Within r2SCAN+D4, the (010) surface of ZnInNO in Pmc21 (17.4 Å film) is found to have a calculated band gap of 0.32 eV.

Within hybrid DFT (HSE06), the (1 0 0) tetragonal Cs₂SnBr₄I₂ surface in I4/mmm (4.0 Å film) is found to have a calculated band gap of 2.61 eV. In experiments on Cs2SnBr4I2 (alloy, Fm-3m), the optical gap is 1.63 eV (film, UV-vis-NIR absorption edge).

Hf5W in Cmmm was studied in HISS, where its calculated band gap equals 0.00 eV.

orthorhombic Ti₂V₁₀CrMo₃ in Pmmm was studied in HISS, where its calculated band gap equals 0.00 eV.

Within DFT (r2SCAN), the (1 1 0) orthorhombic ZrPdIn₂ surface in Cmcm (8.1 Å film) is found to have a calculated band gap of 0.00 eV.

Within BEEF-vdW, the (1 0 0) tetragonal TaNb₂As surface in I4̄ (10.3 Å film) is found to have a calculated band gap of 0.00 eV.

Within r2SCAN+SOC, the (1 0 0) tetragonal LaRhPF surface in P4/nmm (7.8 Å film) is found to have a calculated band gap of 0.00 eV.

Within HSE06@PBE, the (1 1 0) antifluorite lithium sulfide surface (16.1 Å film) is found to have a calculated band gap of 4.47 eV.

Within HISS, the (1 1 0) tetragonal SrHN surface in I4mm (15.9 Å film) is found to have a calculated band gap of 2.33 eV.

Within DFT (PBEsol), the (101̄0) hexagonal Ti₆CoSe₂ surface in P6̄2m (17.8 Å film) is found to have a calculated band gap of 0.00 eV.

Within HSEsol, monoclinic Zr₆Al₂GaN₃ in C2/m is found to have a calculated band gap of 0.00 eV.

Within HSEsol, tetragonal NbNi₂ in I4/mmm is found to have a calculated band gap of 0.00 eV.

Within hybrid DFT (HSE06), a (100)-cut slab of barium copper sulfur fluoride (BaCuSF) (about 8 Å thick, with Cl for the outermost F) is found to have a calculated band gap of 2.75 eV.

Within GW (G0W0 from r2SCAN), the (1 1 0) cubic lithium iodide surface (4.2 Å film) (remark: doubtful) is found to have a calculated band gap of 7.05 eV. Experimentally, bulk LiI (Fm-3m) has a band gap of 5.9 eV.

Within hybrid DFT (HSE06), the (1 1 0) orthorhombic MnFe₃PtPd surface in Pmm2 (6.4 Å film) is found to have a calculated band gap of 0.00 eV.

tetragonal HgGeSb₂ in I4̄2d was studied in GAM, where its calculated band gap equals 0.00 eV.

Within DFT (PBEsol), the (0001) hexagonal PdAg₃ surface in P6₃/mmc (11.6 Å film) is found to have a calculated band gap of 0.00 eV.

cubic Ca₆Sn₂O in Fm3̄m was studied in hybrid DFT (HSE06), where its calculated band gap equals 0.66 eV.

rhombohedral MnPt₂Al₄ in R3̄m was studied in DFT (PBEsol), where its calculated band gap equals 0.00 eV.

the (1 0 0) orthorhombic CuBiS₂ surface in Fdd2 (7.6 Å film) was studied in HSEsol, where its calculated band gap equals 1.93 eV. Experimentally, bulk CuBiS2 (Pnma) has a band gap of 1.65 eV.

monoclinic VNbO₄ in C2/c was studied in hybrid DFT (HSE06), where its calculated band gap equals 2.09 eV.

Within hybrid DFT (HSE06), the (1 1 0) monoclinic SrSbS₂I surface in P2₁/m (16.8 Å film) (remark: doubtful: the cells may differ in a second way, such as a distortion that only some of them made, so their differences needn't come from the stated change) is found to have a calculated band gap of 2.65 eV.

Within HISS, orthorhombic Mn₅FeCo₆ in Cmmm is found to have a calculated band gap of 0.00 eV.

tetragonal Y₂CdMgAs₂O₂ in P4̄m2 was studied in DFT-LDA, where its calculated band gap equals 1.01 eV.